DFT results

HSE06 hybrid DFT run on scandium magnesium zinc oxide (Sc₆MgZnO₂) (space group Fm3̄m) finished: longitudinal speed of sound in a polycrystal = 7.287 km/s, transverse speed of sound in a polycrystal = 4.510 km/s, elastic Debye temperature = 573.5 K
HSE06 hybrid DFT run on Ga₄NAs₂Sb (space group I4̄), P_N, 1 in 4 (remark: doubtful: it includes the strain energy of another functional's geometry) finished: substitution energy = -0.7 eV
r2SCAN meta-GGA run on Mn-Pt-Zn compound MnPt₂Zn₈ (space group Immm), (010) facet, 3.5 Å film (remark: not the ground state) finished: work function = 4.2 eV
r2SCAN meta-GGA run on indium antimonide (InSb) (space group P4/nmm) (remark: doubtful: it relaxed to a cell whose proportions differ from the given one's by over 8%) finished: volume = 30 Å³ per atom; vs experiment: InSb (F-43m): volume = 33.85 Å³/atom (diffraction)
DFT-LDA run on TlHCl₂ (space group P2₁/m) finished: theoretical widest gap near the Fermi level = 3.249 eV, theoretical gap between filled and empty levels = 3.249 eV
GGA-PBEsol run on titanium bismuth oxide (TiBiO₄) (space group Cmcm) finished: density of states within about 0.4 eV of the Fermi level = 0.632 states/eV per atom
r2SCAN meta-GGA run on yttrium hafnium nitride (YHf₂N₃) (space group Immm), Hf_Y×, 30-atom cell finished: mean outward shift of the defect site's first shell of neighbours = -0.084 Å, largest shift of a host atom = 0.086 Å
DFT-LDA run on K5H3F2 (space group C2/m), (010) surface, 7.7 Å film (remark: doubtful: it includes the strain energy of another functional's geometry) finished: surface energy = 0.4 J/m²
GGA-PBEsol run on Ga7SeN8 (space group Cm), close pair finished: interaction energy of the pair (negative for attraction) = -1.272 eV
MACE-MPA-0 (machine-learned potential) run on palladium selenide (Pd₃Se₂) (space group R3), P_Se, 1 in 14 finished: substitution energy = -0.6 eV
SOGGA run on barium iridium platinum germanide (Ba₂IrPtGe) (space group P4/nmm), Ga_Ge, 12.5% Ga finished: density of states within about 0.4 eV of the Fermi level = 0.396 states/eV per atom
r2SCAN meta-GGA run on magnesium scandium germanide (MgSc₂Ge₂) (space group P4/mbm), (100) facet, 13.9 Å film finished: work function = 3.3 eV
r2SCAN meta-GGA run on Sr-Au compound Sr₂Au (space group I4/mcm), Cu_Au, 1 in 8 finished: density of states within about 0.4 eV of the Fermi level = 0.749 states/eV per atom
PET-OMat-S+D3(BJ) (machine-learned potential) run on PbMg₂SiP₄ (space group I4̄) finished: transverse speed of sound in a polycrystal = 2.773 km/s, elastic Debye temperature = 324.0 K
mBEEF run on Nb-Co-Ni compound NbCo₄Ni (space group F4̄3m), Ta_Nb, 1 in 4 (remark: doubtful: it includes the strain energy of another functional's geometry) finished: substitution energy = -0.2 eV
r2SCAN meta-GGA run on Rh-Zn-Al compound RhZn₂Al₆ (space group P6̄2m), (101̄0) facet, 12.3 Å film finished: density of states within about 0.2 eV of the Fermi level = 0.328 states/eV per atom